Simulation summary

HSE06 gives BaNaSb (space group P-62m) a theoretical least direct gap of 1.35 eV.
HSE06 gives CsBeIrF6 (space group P21/m) a theoretical least direct gap of 3.88 eV.
HSE06 gives PdK2Br5 (space group C2/m) a theoretical least direct gap of 0.93 eV.
HSE06 predicts that NiTiAs2O6 (space group R3) has a theoretical least direct gap of 3.65 eV.
r2SCANh predicts that ZnBa2As2 (space group Ibam) has a theoretical least direct gap of 1.50 eV and a density of 5.29 g/cm³.
HSE06 gives Nb4Te17I4 (space group C2/c) a theoretical least direct gap of 1.46 eV.
r2SCAN0 predicts that CsPF6 (space group R-3m) has a theoretical least direct gap of 11.48 eV, a density of 3.44 g/cm³ and an energy above competing phases of -245 meV/atom.
HSE06 predicts that PbTl4Se3 (space group P4/ncc) has a theoretical least direct gap of 0.38 eV. Experiment gives PbTl4Se3 (P4/ncc) a band gap of 0.34 eV (tetragonal, single crystal, ellipsometry / UV-vis diffuse reflectance).
HSE06 predicts that FeNiF5 (space group P-1) has a theoretical least direct gap of 4.67 eV.
HSE06 gives NaTl2ScF6 (space group Fm-3m) a theoretical least direct gap of 5.72 eV.
r2SCANh predicts that orthorhombic TaLaO4 has a theoretical least direct gap of 4.85 eV, a density of 7.80 g/cm³ and an energy above competing phases of -53 meV/atom.
r2SCAN+rVV10 gives Cs3Rb3Au2(N3)4 (space group C2/m) a theoretical least direct gap of 2.30 eV.